First-principles data

PBE run on rhombohedral Li8HfO6 (lithium hafnium oxide) (No. 148), at 9 GPa finished: theoretical smallest direct gap = 6.012 eV
GW (G₀W₀@PBE) run on 2H-SnS2 (P-3m1) finished: theoretical smallest direct gap = 2.583 eV [observed: smallest direct gap = 2.88 eV (optical measurement)]
PBE run on tetragonal ordered In0.5Al0.5P (No. 115), +0.8% strain applied along the [001] axis finished: theoretical smallest direct gap = 1.732 eV [observed: In0.5Al0.5P (alloy, F-43m): smallest direct gap = 2.61 eV (film, 6e+17 carriers per cm³, p-type cladding layer in laser structure, photoreflectance)]
HSE06@PBE run on rhombohedral ordered Mg0.5Zn0.5Se (No. 166), -2% strain applied along the [0001] axis finished: theoretical smallest direct gap = 1.377 eV
HSE06@PBE run on rhombohedral LuAP (No. 161) finished: theoretical smallest direct gap = 7.059 eV
HSE06@PBE run on tetragonal InGaAl2N4 (indium gallium aluminum nitride) (No. 111), biaxial ε∥ = +1.5%, (100) plane finished: theoretical smallest direct gap = 3.091 eV
GW (G₀W₀@PBE) run on RbCuTiN2 (P-4m2) finished: theoretical smallest direct gap = 1.453 eV
PBEsol run on PbCdSe2 (R3m), at 4 GPa finished: theoretical smallest direct gap = 1.498 eV
B3LYP run on rhombohedral Cd2Hg2SeTe3 (No. 160), biaxial ε∥ = +1.5%, (0001) plane finished: theoretical smallest direct gap = 0.570 eV
PBE run on monoclinic Sc5InN6 (scandium indium nitride) (No. 12), biaxial ε∥ = +0.8%, (001) plane finished: theoretical smallest direct gap = 0.947 eV
HSE06 run on trigonal Al3P2Sb (No. 156) finished: theoretical smallest direct gap = 1.378 eV
LAK run on ScPb2VO6 (Amm2) finished: theoretical smallest direct gap = 2.431 eV
GFN1-xTB (tight binding) run on PtSSe, free-standing 2D crystal, under an in-plane biaxial strain of +1% finished: theoretical smallest direct gap = 1.319 eV
GW (G₀W₀@LDA) run on cubic potassium lead tribromide (No. 221), at 2 GPa finished: theoretical smallest direct gap = 2.349 eV
HSE06 run on tetragonal SnSi2Ge3 (No. 119), +2.4% [100]/[001] shear strain finished: theoretical smallest direct gap = 0.742 eV
PBE run on orthorhombic GeZrO4 (No. 50), cell parameters taken from HfZrO4 finished: theoretical smallest direct gap = 2.438 eV
GW (G₀W₀@PBEsol) run on trigonal CdZn2S3 (cadmium zinc sulfide) (No. 156), biaxial ε∥ = +2.4%, (0001) plane finished: theoretical smallest direct gap = 2.145 eV
HSE06@PBE run on monoclinic Cs2Sn4Cl5Br5 (No. 8), [100] axis strained by +2.4%, remaining dimensions unchanged finished: theoretical smallest direct gap = 3.929 eV
HSE06 run on cubic NaSrIn3P4 (sodium strontium indium phosphide) (No. 215), biaxial ε∥ = +2%, (001) plane finished: theoretical smallest direct gap = 0.798 eV
HSE06 run on tetragonal PZT 50/50 (No. 87) finished: theoretical smallest direct gap = 3.600 eV
HSE06@PBE run on SnSi3C4 (P3m1), +2.25% biaxial strain in the (0001) plane finished: theoretical smallest direct gap = 3.632 eV
HSE06 run on hexagonal AlBN2 (No. 187) finished: theoretical smallest direct gap = 3.741 eV
PBE run on SnSi5C6 (P3m1) finished: theoretical smallest direct gap = 2.427 eV
LDA run on tetragonal Sr2ZrTiO6 (strontium zirconium titanium oxide) (No. 123), at 5 GPa finished: theoretical smallest direct gap = 2.405 eV
HSE06@PBE run on CuAu-ordered Ga0.5Al0.5N (No. 115), +2% (001) biaxial strain, out-of-plane dimension fixed finished: theoretical smallest direct gap = 3.629 eV
HSE06 run on tetragonal Pb3Zr2O7 (lead zirconium oxide) (No. 139), at 12 GPa finished: theoretical smallest direct gap = 2.994 eV
PBEsol run on gamma-aluminum hydride, biaxial ε∥ = -3%, (010) plane finished: theoretical smallest direct gap = 3.383 eV [observed: unstrained AlH3 (R-3c): optical gap = 3.72 eV (powder, UV-vis diffuse reflectance absorption edge)]
WC run on alpha-magnesium antimonide finished: theoretical smallest direct gap = 1.074 eV
HSE06@PBE run on trigonal ordered Hf0.5Zr0.5Se2 (No. 164), biaxial ε∥ = +2.25%, (0001) plane finished: theoretical smallest direct gap = 1.840 eV
HSE06 run on trigonal ordered In0.5Ga0.5As (No. 156) finished: theoretical smallest direct gap = 0.197 eV [observed: In0.5Ga0.5As (alloy, F-43m): band gap = 0.72 eV (polycrystal, 300 K, direct, n = 5e16 to 2.5e18 cm-3, photoconductivity)]
PW91 run on tetragonal ordered NaCl0.75Br0.25 (No. 123), cell parameters taken from Ag4Cl3Br finished: theoretical smallest direct gap = 3.937 eV
HSE06@PBE run on monoclinic SnGe3Se3Te (No. 6), +0.75% strain applied along the [010] axis finished: theoretical smallest direct gap = 1.018 eV